Calculated properties

According to vdW-DF3-opt1, Si$_3$GeO$_8$ (P1) has a computed energy band gap of 4.97 eV.
According to DD-r2SCANH, K6Au2IBr3 (C2) has a computed energy band gap of 5.19 eV.
According to HSE06, GaAl$_3$N$_4$ (Cm) (-1% (001) biaxial strain) has a computed energy band gap of 5.01 eV. As measured, Al0.75Ga0.25N (alloy, wurtzite, P63mc) has a band gap of 5.25 eV (film, 300 K, deep-UV photoluminescence).
At the HSEsol level, AgCu$_8$ (I4/mmm) ((001) plane strained biaxially by +2.4%, remaining dimensions unchanged) shows a computed energy band gap of 0.00 eV.
At the CAM-B3LYP+SOC level, Ga$_2$NP (P-4m2) shows a computed energy band gap of 4.09 eV.
According to HSE06, CuSnSb2 (Cmmm) has a computed energy band gap of 0.00 eV.
According to evGW@r2SCAN, Li$_3$AgCl$_4$ (R3m) has a computed energy band gap of 5.99 eV.
According to optB86b-vdW, Co3PtGeSi3 (R3) has a computed energy band gap of 0.00 eV.
According to HSE06, InGa$_3$AlP$_5$ (Cm) has a computed energy band gap of 2.16 eV.
According to SOGGA11-X, LiBa$_4$B$_3$N$_6$ (Im-3m) has a computed energy band gap of 5.02 eV.
According to CAM-B3LYP, Cs$_2$CdZnF$_6$ (Fm-3m) has a computed energy band gap of 8.88 eV.
At the r2SCAN level, Ge$_2$N$_2$O (Cmc2$_1$) (-0.8% (001) biaxial strain) shows a computed energy band gap of 3.45 eV.
According to HISS, tungsten triselenide (Im-3) (-1% (001) biaxial strain) has a computed energy band gap of 0.00 eV.
According to HSE06, MoIn$_4$ (Im-3m) has a computed energy band gap of 0.00 eV.
At the HSE06 level, Nb$_3$Ti$_3$Ge$_2$Si (P-62m) shows a computed energy band gap of 0.00 eV.
At the r2SCAN level, TaW$_2$Nb (C2/m) shows a computed energy band gap of 0.00 eV.
According to HSE06, In$_6$GaAs$_3$Sb$_4$ (Cm) (P = 1 GPa) has a computed energy band gap of 0.20 eV.
At the HISS level, Cd$_4$HgSeTe$_4$ (I-4m2) shows a computed energy band gap of 1.39 eV.
According to HSE06, Al2PSb (P3m1) (+1% biaxial strain in the (0001) plane) has a computed energy band gap of 0.87 eV.
At the AM05 level, Tl3BO3 (P63/m) shows a computed energy band gap of 1.47 eV.
According to r2SCAN+D4, Li$_2$RbPS$_4$ (I-42m) has a computed energy band gap of 2.83 eV.
According to B1WC, strontium tellurate (R-3m) has a computed energy band gap of 1.38 eV.
According to WC, WIr (Cmmm) (cell parameters taken from VIr) has a computed energy band gap of 0.00 eV.
At the HSE06 level, BaZnGe (P6$_3$/mmc) (+2.4% (0001) biaxial strain) shows a computed energy band gap of 0.00 eV.
At the r2SCAN level, MgSn4Se5 (R-3m) shows a computed energy band gap of 0.00 eV.
At the SOGGA level, In2BP3 (I-4m2) (+3% uniaxial strain along [001]) shows a computed energy band gap of 0.16 eV.
According to PBE0, AgInS2 (C2/m) has a computed energy band gap of 2.61 eV. In experiments on AgInS2 (chalcopyrite, I-42d), the band gap is 1.9 eV.
At the PBEsol level, barium orthostannate (Pbam) shows a computed energy band gap of 2.05 eV.
At the optB88-vdW level, Cd$_2$HfSnO$_6$ (R3) shows a computed energy band gap of 2.04 eV.
According to HSE06, Y$_4$LiZn (P4/mmm) has a computed energy band gap of 0.00 eV.
According to HSE06, Cd$_4$SeTe$_3$ (Cmmm) (cell parameters taken from Ca$_4$SeTe$_3$) has a computed energy band gap of 0.00 eV.
According to HSE06, BeZn$_3$Te$_4$ (P-43m) ((111) plane strained biaxially by +1.5%, remaining dimensions unchanged) has a computed energy band gap of 2.50 eV.